{"formula": "zinc-blende Si₀.₅Ge₀.₅", "sg": "F-43m", "case": "(110) biaxial strain, ε = +1.2%", "xc": "PBE", "elastic strain energy [meV per atom]": 3.403, "average in-plane normal stress (+ tensile, − compressive) [GPa]": 2.024}
{"formula": "In₂Ga₄P₅As", "sg": "Cm", "case": "-3.6% uniaxial strain parallel to [100]", "xc": "HSE06@PBE", "computed electronic band gap [eV]": 1.41}
{"formula": "Ru₃NiSi₄", "sg": "Pm", "case": "-3.6% equibiaxial strain in (100), other strain components zero", "xc": "PBEsol", "remark": "doubtful", "elastic strain energy [meV per atom]": 57.93}
{"formula": "LiZnP", "sg": "F-43m", "xc": "HSE06@PBE", "computed minimum direct band gap [eV]": 2.671}
{"formula": "GaInBN3", "sg": "P3m1", "xc": "PBEsol0", "computed minimum direct band gap [eV]": 2.678}
{"formula": "FePtNi6", "sg": "Fm-3m", "xc": "LDA", "net magnetic moment μ [μB per atom]": 0.85}
{"formula": "ordered HfSe₁.₅Te₀.₅", "sg": "Cm", "case": "ordered Cm structure", "xc": "MACE-MPA-0+D3(BJ) (machine-learned potential)", "volume per atom [Å³/atom]": 25.6}
{"formula": "TiRuO3", "sg": "R3c", "case": "at 7.5 GPa", "xc": "PBE+D2", "reciprocal of the direction-averaged inverse hole effective mass [m_e]": 0.790}
{"formula": "Cs2SrV4O12", "sg": "P4/mmm", "case": "at 3 GPa", "xc": "PBEsol", "change in cell volume [%]": -4.858}
{"formula": "ordered Ge₀.₈₇₅Sn₀.₁₂₅", "sg": "P3m1", "xc": "PBE", "volume per atom [Å³/atom]": 25.5}
{"formula": "CsKAgScCl₆", "sg": "F-43m", "xc": "r²SCAN", "crystal density [g/cm3]": 3.187, "mean NN distance [Å]": 2.748, "a [Å]": 10.39, "average nearest-neighbor distance at the 6-coordinate Sc site [Å]": 2.490}
{"formula": "WZ indium monoarsenide", "xc": "LDA", "G_VRH [GPa]": 27.36, "Young's modulus (Voigt–Reuss–Hill average) [GPa]": 71.25, "stiffness matrix element C11 [GPa]": 99.52, "stiffness matrix element C12 [GPa]": 45.41, "stiffness matrix element C13 [GPa]": 33.40, "stiffness matrix element C33 [GPa]": 116.6, "measured": "InAs (F-43m): shear modulus = 29.5 GPa (isotropic average of measured elastic constants), Young's modulus = 74 GPa"}